Computed values

ZrCuSb in F-43m was studied in DFT-r2SCAN, where its K0 equals 107 GPa.

hexagonal Ba5W4O15 in P6_3/mmc was studied in r2SCAN+rVV10, where its K0 equals 128 GPa.

Within DFT-r2SCAN, rhombohedral Mg26SiTe27 in R3m is found to have a K0 of 36 GPa.

trigonal MnFe3N5 in P3m1 was studied in DFT-r2SCAN, where its K0 equals 88 GPa.

When CaCu3Ti4O12 (Im-3) is measured, the bulk modulus is 212 GPa (powder, energy-dispersive X-ray diffraction to 46 GPa at room temperature). cubic CaCu3Ti4O12 in Im-3 was studied in DFT-r2SCAN, where its K0 equals 228 GPa.

orthorhombic MnTaN2 in Cmcm was studied in DFT-r2SCAN, where its K0 equals 223 GPa.

Within DFT-PBEsol, T2-MgAl2C2 in P-3m1 is found to have a K0 of 138 GPa.

MgZnBe3Se3S2 in Cmc21 was studied in r2SCAN+rVV10, where its K0 equals 76 GPa.

Within DFT-r2SCAN, trigonal La3MgGa3Ge2O14 in P321 is found to have a K0 of 121 GPa.

Within r2SCAN+rVV10, NaCa3AlAs2Se2 in P21/c is found to have a K0 of 51 GPa.

Within r2SCAN+rVV10, trigonal ScCr6Te8 in P-3m1 is found to have a K0 of 61 GPa.

Within DFT-r2SCAN, triclinic Ge7Si9 in P1 is found to have a K0 of 86 GPa.